Calculated properties

MoTaSe₄ (P6̄m2) by rev-vdW-DF2 → density 7.707 g/cm³, mean distance to the nearest neighbour 2.573 Å, lattice constant a 3.377 Å, lattice constant c 12.93 Å, mean distance from the Ta site to its 6 nearest neighbours 2.592 Å
WReO₆ (P4/mmm) by PBEsol → density 7.122 g/cm³, mean distance to the nearest neighbour 1.886 Å, lattice constant a 3.787 Å, lattice constant c 7.577 Å, mean distance from the Re site to its 6 nearest neighbours 1.887 Å
Ta₆C₅ (C2/m) by r2SCAN → density 14.39 g/cm³, mean distance to the nearest neighbour 2.156 Å, lattice constant a 5.453 Å, lattice constant b 9.455 Å, lattice constant c 5.447 Å, β of the conventional cell 109.7 °
P4As (I4/mmm) by PBE → density 3.691 g/cm³, mean distance to the nearest neighbour 2.314 Å, lattice constant a 3.469 Å, lattice constant c 14.87 Å, mean distance from the P site to its first shell of neighbours 2.954 Å
MoH₆ (Im3̄m) by r2SCAN+rVV10 → density 3.607 g/cm³, mean distance to the nearest neighbour 0.998 Å, lattice constant a 4.545 Å, mean distance from the H site to its first shell of neighbours 0.857 Å
HfZrNb2Si4 (Pmm2) by r2SCAN → density 6.950 g/cm³, mean distance to the nearest neighbour 2.627 Å, lattice constant a 3.662 Å, lattice constant b 7.533 Å, lattice constant c 4.918 Å, mean distance from the Nb site to its 10 nearest neighbours 2.805 Å
Ag3Li3Ga2 (P-6m2) by PBEsol → density 6.453 g/cm³, mean distance to the nearest neighbour 2.772 Å, lattice constant a 5.666 Å, lattice constant c 4.479 Å, mean distance from the Li site to its 12 nearest neighbours 2.803 Å
NiAl₅ (R3̄c) by PBEsol → density 3.641 g/cm³, mean distance to the nearest neighbour 2.694 Å, lattice constant a 4.685 Å, lattice constant c 27.87 Å, mean distance from the Ni site to its 12 nearest neighbours 2.748 Å
HgZnSe2 (P3m1), P3m1 order with 12% unlike pairs by r2SCAN → density 6.750 g/cm³, mean distance to the nearest neighbour 2.536 Å, lattice constant a 4.165 Å, lattice constant c 27.77 Å
AgCuGeTe₃ (Cm) by PBE → density 5.837 g/cm³, mean distance to the nearest neighbour 2.622 Å, lattice constant a 14.42 Å, lattice constant b 4.423 Å, lattice constant c 6.180 Å, β of the conventional cell 115.2 °
D019 Fe3Sn (P63/mmc) by PBE → density 8.529 g/cm³, mean distance to the nearest neighbour 2.537 Å, lattice constant a 5.467 Å, lattice constant c 4.307 Å, mean distance from the Fe site to its 12 nearest neighbours 2.689 Å; vs measured: a = 5.462, c = 4.349 Å (powder XRD)
AlTa₃ (R3̄m) by PBEsol → density 13.78 g/cm³, mean distance to the nearest neighbour 2.778 Å, lattice constant a 9.253 Å, lattice constant c 2.778 Å, mean distance from the Ta site to its 8 nearest neighbours 2.815 Å